Computed values

Sr(HF2)2 (P4/mmm) | HSE | calculated least direct gap: 9.57 eV
β′-AgMg | GGA-PBEsol | logarithmic mean energy of the phonons that couple: 12.2 meV | product of λ and the phonons' mean square energy: 72 meV²
Hg3Ge3Si5O17 (P1) | an optimally tuned hybrid with spin-orbit coupling | calculated band gap: 4.73 eV
MgGeO3 (R32) | r²SCAN | energy of formation: -2.28 eV per atom [experiment: MgGeO3 (phase not stated): formation enthalpy -1208.3 kJ/mol (298 K)]
Au7K4Ge2 (R-3m) | r²SCAN | density: 8.14 g/cm³ | energy above competing phases: -42 meV/atom | cohesive energy: 3.08 eV/atom | states at Fermi level: 0.23 per eV per atom
ThSmN2Br (Cmcm) | r²SCAN | volume: 22.3 Å³ per atom
GaSi2P (R3m) | r²SCAN, of the electrons alone | refractive index: 3.295 | birefringence: 0.081
PbSb2Te4 (R-3m) | r²SCAN+rVV10 | energy of formation: -0.23 eV per atom
TlAuSe (Cmcm) | HSE | calculated band gap: 1.03 eV
SnPdY (P63mc) | r²SCAN | density: 7.78 g/cm³ | cohesive energy: 4.77 eV/atom | states at Fermi level: 0.678 per eV per atom
Rh2MgSi2 (I4/mmm) | r²SCAN | highest vibration at Γ, without the longitudinal shift: 509 cm⁻¹ | lowest optical vibration: 137 cm⁻¹ | root-mean-square frequency of the vibrations: 264 cm⁻¹
cubic perovskite CaCsBr3 | r²SCAN (remark: without LO-TO splitting) | top optical phonon: 204 cm⁻¹
AlHg2LiCl6 (P1) | r²SCAN+rVV10 | energy above competing phases: 16 meV/atom
ZrAuN2 (P63/mmc) | r²SCAN (remark: the magnetic order is undecided) | net moment: 0.04 μB per atom
LiGa(CN)4 (P-43m) | HSE | calculated least direct gap: 8.04 eV
MgSbAsO6 (P312) | a calculation of effective masses (r²SCAN on HSE06's structure, without spin-orbit coupling) | hole mass in the lightest direction: 1.92 mₑ | hole mass in the heaviest direction: 16.64 mₑ | holes' distance to the next band at their edge: 0.49 eV | electrons' least distance to the next band, among the states near their edge: 2.75 eV | holes' least distance to the next band, among the states near their edge: 0.07 eV
AlBiBr6 (P-1) | r²SCAN+rVV10, averaged at 300 K | mean hole mass: 5.15 mₑ
Ge2ON2 (Cmc21) | r²SCAN+D4 | volume: 13.6 Å³ per atom [experiment: volume 13.68 Å³/atom (diffraction)]
WCaN3 (P1) | r²SCAN | calculated band gap: 1.20 eV
PdLi2Cl5 (C2/m) | r²SCAN+rVV10 | net moment: 0.00 μB per atom
Ga6K2Ge (P6/m) | GGA-PBE | density: 3.12 g/cm³ | energy above competing phases: 288 meV/atom | cohesive energy: 2.23 eV/atom | states at Fermi level: 0.39 per eV per atom
ZnMg3 (P63/mmc) | r²SCAN, from the optical spectrum | plasma energy of the free electrons: 6.48 eV
Lu2Sn2O7 (Fd-3m) | r²SCAN | static permittivity: 20.8
TiPN3 (Pmc21), temperature: 300 | Boltzmann equation in r²SCAN | mean lattice thermal conductivity in r2SCAN at 300 K: 32.1 W/(m K) | lattice thermal conductivity in its worst direction at 300 K by the Boltzmann equation in r2SCAN: 20.33 W/(m K) | ratio of the best direction's lattice thermal conductivity to the worst's at 300 K by the Boltzmann equation in r2SCAN: 2.63 | mean width of the phonons, as a share of their frequency, at 300 K by the Boltzmann equation in r2SCAN: 1.0 % | share of the lattice thermal conductivity that is tunnelling between modes at 300 K by the Boltzmann equation in r2SCAN: 1 %
SnCdTl2Te4 (I-42m) | r²SCAN+rVV10 | energy of formation: -0.38 eV per atom
BePdS2 (P42/mmc) | HSE | volume: 16.5 Å³ per atom
NbLiCl6 (R-3) | r²SCAN+rVV10 | energy of formation: -1.69 eV per atom
Bi2GeTe3 (P4/mmm) | r²SCAN+D4 | net moment: 0.00 μB per atom
C2H4O2N2 (P-1) | r²SCAN+D4 | energy of formation: -0.63 eV per atom
NbCu2Cl7 (P1) | r²SCAN+D4 | volume: 22.9 Å³ per atom
Au4Mg7Li5 (P-43m) | r²SCAN | net moment: 0.00 μB per atom
spinel Ir2CuS4 | PBEsol, Reuss's bound at 300 K | Reuss bulk modulus at 300 K by PBEsol: 123.6 GPa